DFT results

## ordered AlP0.5As0.5 in P-4m2
DFT (PBEsol) results
elastic Debye temperature: 442.8 K

## HgCd5S2Se4 in P3m1, (0001)-plane biaxial strain: +2.4%
PET-OMAD-S (machine-learned potential) results
volume: 27.8 Å³ per atom

## PbMgSSe in Pmm2
PET-OMAD-S (machine-learned potential) results
lowest optical phonon at the zone centre (negative if imaginary): 68.84 cm⁻¹

## ordered Sn0.25Si0.75 in P-4m2
DFT (PBEsol) results
shear modulus (Hill average): 46.52 GPa
Young's modulus (Hill average): 115.8 GPa
elastic constant C11: 144.8 GPa
elastic constant C12: 29.54 GPa
elastic constant C13: 52.48 GPa
elastic constant C33: 122.5 GPa

## rock salt HfC
DFT (PBEsol) results
bulk modulus: 255 GPa
experimental value: bulk modulus 241 GPa (298 K)

## Hf2Ge2PI in P4mm, using the Hf2Si2PI cell parameters
PET-OMat-S (machine-learned potential) results
bulk modulus: 94 GPa

## Cs2TeCl6 in Fm-3m
GW (G₀W₀@PBE) results
calculated smallest direct gap: 4.193 eV

## MgCdCu4Si2Se8 in Pm, +1% biaxial strain in the (001) plane
CHGNet 0.3.0 (machine-learned potential) results
volume: 22.9 Å³ per atom

## W5TiN6 in C2/m
PET-OMat-S (machine-learned potential) results
remark: without LO-TO splitting
highest zone-center phonon frequency: 672 cm⁻¹

## CuAu-ordered In0.5Ga0.5P in P-4m2, (001)-plane biaxial strain: -1%
HSE06@PBE results
calculated smallest direct gap: 1.533 eV
experimental value: unstrained In0.5Ga0.5P (alloy, F-43m): band gap 1.9 eV (295 K)

## MgGeN2 in P3m1, +2.25% shear strain between [1-100] and [0001]
PET-MAD-S 1.6+D3(BJ) (machine-learned potential) results
remark: without LO-TO splitting
highest zone-center phonon frequency: 858 cm⁻¹

## δ-AlLiO2
DFT (PBEsol) results
density: 3.500 g/cm³
mean distance to the nearest neighbour: 1.900 Å
lattice constant a: 3.877 Å
lattice constant c: 8.320 Å
mean distance from the Al site to its 6 nearest neighbours: 1.927 Å
experimental value: density 3.51 g/cm³ (δ), a = 3.887, c = 8.3 Å (δ)